Computed values

According to r²SCAN, HfW2N3 (space group P2/m, No. 10) (remark: doubtful) has a heat of formation of -0.5 eV atom⁻¹.
According to rev-vdW-DF2, MoWS4 (space group P-6m2, No. 187) has a theoretical direct band gap of 1.512 eV. In experiments on Mo0.5W0.5S2 (alloy, 2H, P63/mmc), the smallest direct gap is 1.94 eV (80 K, reflectance spectroscopy).